Computed values

formula & space group & case & method & remark & calculated least direct gap [eV] & measured \\
\hline
monoclinic Ba6SbB3S12 & P21/c, monoclinic & structure relaxed with r2SCAN+rVV10 & r2SCAN0 & - & 4.28 & - \\
orthorhombic Sr2Si5N8 & Pmn21, orthorhombic & structure relaxed at the r²SCAN level & PBE0 & - & 5.23 & optical gap = 4.4 eV (approximate, reflection spectrum) \\
marcasite-type OsSb2 & - & structure relaxed at the r²SCAN level & r2SCAN0 & - & 2.22 & - \\
orthoferrite TmFeO3 & - & - & r2SCANh & 4f levels left out & 3.07 & - \\
alpha-Al2O3 & - & structure relaxed at the r²SCAN level & LC-ωPBE & - & 13.92 & band gap = 8.7 eV (hR10, ceramic, >99% purity) \\
orthorhombic KIn(TeO3)2 & Pnma, orthorhombic & - & PBE0 & - & 5.01 & - \\
orthorhombic Cs2Hg3S4 & Ibam, orthorhombic & structure relaxed with r2SCAN+rVV10 & DD-r2SCANH with spin-orbit coupling & - & 3.51 & optical gap = 2.8 eV (roughly, at an unstated temperature) \\
ferroelectric NaNO2 & - & - & B3LYP & - & 4.94 & optical gap = 3.14 eV (single crystal, 298 K, approximate, optical absorption edge) \\
wurtzite MgTe & P63mc, hexagonal & structure relaxed with r2SCAN+rVV10 & hybrid DFT (HSE06) & - & 3.38 & band gap = 3.49 eV (β, wurtzite, direct) \\
CaZn2P2 & P-3m1 & on the r2SCAN structure & QSGW with the vertex & - & 2.21 & - \\
Pb2NbO2(SeO3)2Cl & P21 & - & vdW-DF3-opt2 & - & 2.49 & - \\
rock-salt MnO & Fm-3m, cubic & - & B3LYP & - & 3.93 & - \\